At the r²SCAN level, orthorhombic AlIn<sub>2</sub>GaAs<sub>2</sub>Bi<sub>2</sub> in No. 25 (cell parameters taken from AlIn<sub>2</sub>GaAs<sub>2</sub>Sb<sub>2</sub>) (remark: doubtful) shows a density of states within about 0.2 eV of the Fermi level of 0.009 states/eV per atom.
According to DFT-LDA, monoclinic FeAgLiTe<sub>2</sub> in No. 12 (under 1.5 GPa pressure) (remark: not the ground state) has a density of states within about 0.2 eV of the Fermi level of 1.036 states/eV per atom, a spin polarisation near the Fermi level of -71.37 % and a largest spin moment on one atom of 2.696 μB.
According to optB86b-vdW, Fe2P-type Pt<sub>2</sub>Ge (+1.5% uniaxial strain parallel to [1-100]) has a density of states within about 0.2 eV of the Fermi level of 0.222 states/eV per atom.
At the rev-vdW-DF2 level, hexagonal TiWSe<sub>2</sub>Te<sub>2</sub> in No. 187 ((0001) biaxial strain, ε<sub>∥</sub> = +1.5%, ε<sub>⊥</sub> = 0) (remark: doubtful: the average over energy may be far from the value at the Fermi level itself, and can even change the other way) shows a density of states within about 0.2 eV of the Fermi level of 0.525 states/eV per atom.
According to r²SCAN, cubic NiRhRuCu in No. 216 (cell parameters taken from CuRuCoNi) has a density of states within about 0.2 eV of the Fermi level of 0.835 states/eV per atom, a mean Fermi velocity of 2.246 10⁵ m/s, a spin polarisation near the Fermi level of 24.21 % and a largest spin moment on one atom of 0.161 μB.
At the GGA-PBE level, PtPd2NiSi4 in Pm (+0.75% uniaxial strain along [010]) shows a density of states within about 0.2 eV of the Fermi level of 0.296 states/eV per atom, an energy relative to the unstrained cell of 0.194 meV/atom and a uniaxial stress, positive in tension of 0.682 GPa.
In the lab, TaPb2FeO6 (alloy, R3m) shows an ordered moment of 3.08 μB (for Fe, 10 K, neutron powder diffraction). At the r²SCAN level, orthorhombic TaPb<sub>2</sub>FeO<sub>6</sub> in No. 25 shows a density of states within about 0.2 eV of the Fermi level of 0.085 states/eV per atom, a spin polarisation near the Fermi level of -51.05 % and a largest spin moment on one atom of 4.096 μB.
At the r²SCAN level, AlSb in I-4m2 shows a density of states within about 0.2 eV of the Fermi level of 0.358 states/eV per atom, a mean Fermi velocity of 12.04 10⁵ m/s and an energy relative to the zinc blende structure of 377.6 meV/atom.
According to r²SCAN, trigonal InCuAg in No. 156 has a density of states within about 0.2 eV of the Fermi level of 0.262 states/eV per atom.
At the LDA (VWN) level, orthorhombic ZnCd<sub>2</sub>MgSe<sub>4</sub> in No. 47 (under 3 GPa pressure) (remark: doubtful) shows a density of states within about 0.2 eV of the Fermi level of 0.146 states/eV per atom.
According to r²SCAN, trigonal NiZnTe<sub>2</sub> in No. 164 has a density of states within about 0.2 eV of the Fermi level of 0.586 states/eV per atom and a mean Fermi velocity of 5.989 10⁵ m/s.
According to GGA-PBE, PdIn in P-3m1 has a density of states within about 0.2 eV of the Fermi level of 0.451 states/eV per atom.
At the GGA-PBEsol level, trigonal Ni<sub>2</sub>FeO<sub>3</sub> in No. 164 shows a density of states within about 0.2 eV of the Fermi level of 0.886 states/eV per atom, a spin polarisation near the Fermi level of -63.59 % and a largest spin moment on one atom of 3.693 μB.
At the RPBE+D3 level, tetragonal Ce<sub>2</sub>TeS in No. 123 (remark: doubtful) shows a density of states within about 0.2 eV of the Fermi level of 3.335 states/eV per atom and a spin polarisation near the Fermi level of 69.07 %.
According to r²SCAN, Fe7Ir in P-6m2 (at 4 GPa) has a density of states within about 0.2 eV of the Fermi level of 1.149 states/eV per atom.
At the GGA-PBE level, trigonal SnSi<sub>4</sub>C<sub>3</sub>Ge<sub>2</sub> in No. 156 shows a density of states within about 0.2 eV of the Fermi level of 0.224 states/eV per atom.
At the DFT-LDA level, rhombohedral AsMn<sub>2</sub>SbO<sub>6</sub> in No. 160 shows a density of states within about 0.2 eV of the Fermi level of 0.150 states/eV per atom, a spin polarisation near the Fermi level of 100 % and a largest spin moment on one atom of 3.944 μB.
At the DFT-LDA level, monoclinic SnAg<sub>2</sub>Au<sub>3</sub> in No. 12 ((001) biaxial strain, ε<sub>∥</sub> = +2.4%, ε<sub>⊥</sub> = 0) shows a density of states within about 0.2 eV of the Fermi level of 0.258 states/eV per atom and a mean in-plane stress, positive in tension of 6.558 GPa.
At the GGA-PBE level, La2Al3In in Pmm2 shows a density of states within about 0.2 eV of the Fermi level of 0.518 states/eV per atom.
According to r²SCAN, a 2D slab of SnPbSe<sub>2</sub>Te (remark: doubtful: the average over energy may be far from the value at the Fermi level itself, and can even change the other way) has a density of states within about 0.2 eV of the Fermi level of 0.436 states/eV per atom.
At the revPBE level, TaNbP2 in P-6m2 (+2.25% biaxial strain in the (0001) plane, other dimensions held) (remark: doubtful) shows a density of states within about 0.2 eV of the Fermi level of 0.195 states/eV per atom.
According to GGA-PBEsol, CdSnAs2 in R3m (on the lattice of CdSnP2) has a density of states within about 0.2 eV of the Fermi level of 0.151 states/eV per atom and a mean Fermi velocity of 4.663 10⁵ m/s.
According to rev-vdW-DF2, tetragonal Sn<sub>2</sub>CGe in No. 115 has a density of states within about 0.2 eV of the Fermi level of 0.147 states/eV per atom.
According to GGA-PBE, Ti2MoMn in P2/m has a density of states within about 0.2 eV of the Fermi level of 1.218 states/eV per atom and a mean Fermi velocity of 3.285 10⁵ m/s.
According to GGA-PBEsol, orthorhombic NiPtCoFe in No. 47 (-1.6% uniaxial strain parallel to [001]) has a density of states within about 0.2 eV of the Fermi level of 0.736 states/eV per atom, a spin polarisation near the Fermi level of -48.15 %, a largest spin moment on one atom of 2.881 μB and an energy relative to the unstrained cell of 2.497 meV/atom.
According to GGA-PBEsol, monoclinic Sn<sub>2</sub>SiC in No. 8 has a density of states within about 0.2 eV of the Fermi level of 0.194 states/eV per atom.
According to GGA-PBE, In2GaNAs2 in Imm2 (+2.4% biaxial strain in the (010) plane) has a density of states within about 0.2 eV of the Fermi level of 0.104 states/eV per atom, an energy relative to the unstrained cell of 9.100 meV/atom and a mean in-plane stress, positive in tension of 2.705 GPa.
According to r²SCAN, hcp Ru in P63/mmc (+0.75% biaxial strain in the (0001) plane) has a density of states within about 0.2 eV of the Fermi level of 0.764 states/eV per atom, a mean Fermi velocity of 7.043 10⁵ m/s, an energy relative to the unstrained cell of 2.780 meV/atom and a mean in-plane stress, positive in tension of 4.759 GPa.
At the GGA-PBE level, monoclinic PtTiP<sub>2</sub>Cl<sub>2</sub> in No. 10 (remark: doubtful) shows a density of states within about 0.2 eV of the Fermi level of 0.296 states/eV per atom.
According to GGA-PBE, hexagonal Co<sub>3</sub>Ti<sub>3</sub>GeSi<sub>2</sub> in No. 189 has a density of states within about 0.2 eV of the Fermi level of 0.773 states/eV per atom.
According to GGA-PBE, NbWCN in Pmm2 has a density of states within about 0.2 eV of the Fermi level of 0.124 states/eV per atom.
At the GGA-PBEsol level, Ag2Ga in P-62m (+0.5% biaxial strain in the (0001) plane) (remark: doubtful) shows a density of states within about 0.2 eV of the Fermi level of 0.299 states/eV per atom.